Formula & Space group & Case & Functional & Remark & Computed min. direct gap [eV] & observed \\
\hline
tetragonal MgF$_2$ & - & (100) facet, 6.9 Å film & HSE06@PBE & - & 8.796 & bulk MgF2 (P42/mnm): optical gap = 11.8 eV (single crystal, approximate one-photon absorption edge) \\
HfO$_2$ & - & thin film exposing the (001) face, about 8 Å thick & HSE06@PBE & - & 4.808 & - \\
beta-GaAlO$_3$ & - & - & rSCAN & - & 4.296 & GaAlO3 (alloy, R-3c): band gap = 6.45 eV (film, XPS energy-loss onset) \\
ordered Sn$_{0.5}$Ge$_{0.5}$O$_2$ & #31 & - & hybrid DFT (HSE06) & - & 2.391 & - \\
Bi$_2$Te$_3$ & #166 & two-dimensional (2D) nanosheet, 2 layers & HSE03 & - & 0.796 & bulk Bi2Te3 (R-3m): smallest direct gap = 0.18 eV \\
CuP$_2$ & #14 & (001) facet, 13.7 Å film & hybrid DFT (HSE06) & doubtful: the step to a band edge, which was taken from another method's bands, may not hold here & 0.750 & - \\
ordered Sc$_{0.6}$Ga$_{0.4}$N & #139 & (110) facet, 8.8 Å film & DFT (PBEsol) & - & 0.700 & - \\
wurtzite MgTe & #186 & - & HSE06@PBE & - & 3.136 & band gap = 3.49 eV (β, wurtzite, direct) \\
2H-WTe$_2$ & #194 & two-dimensional (2D) nanosheet, 4 layers & HSE06@PBE & - & 1.565 & - \\
Si$_2$CGe & #31 & (100) facet, 8.2 Å film & DFT (PBEsol) & - & 0.456 & - \\
ordered In$_{0.8}$Al$_{0.2}$P$_{0.6}$As$_{0.4}$ & #160 & - & DFT (PBE) & - & 0.430 & - \\
SO$_6$I$_2$ & #15 & two-dimensional (2D) nanosheet, 1 layer & HSE06@PBE & - & 3.490 & - \\